PBEsol run on LuSc2Hf6 (R3m) finished: volume = 22.5 Å³ per atom
r2SCAN run on TiK₂SiO₅ (No. 36) finished: volume = 17.7 Å³ per atom
r2SCAN run on MnCuO₃ (No. 44) finished: volume = 9.2 Å³ per atom
PBE run on AgCsF₃ perovskite finished: volume = 19.0 Å³ per atom [expt.: volume 17.94 Å³/atom (diffraction)]
LDA run on SnSrBa₂N (No. 166) finished: volume = 29.5 Å³ per atom
r2SCAN run on GeSi₂P₄ (No. 82) finished: volume = 19.6 Å³ per atom
r2SCAN+D4 run on AlLaCO (No. 129) finished: volume = 17.6 Å³ per atom
HSE06 run on SrZn2OS2 (Imm2) finished: volume = 19.6 Å³ per atom
PBE run on Cs3MoF6 (P-31m) finished: volume = 32.6 Å³ per atom
HSEsol run on Ag₂BaTe₂ (No. 139) finished: volume = 28.2 Å³ per atom
r2SCAN run on Ag₂CsAs (No. 141) finished: volume = 34.9 Å³ per atom
r2SCAN run on InTi₂Li (No. 139) finished: volume = 17.8 Å³ per atom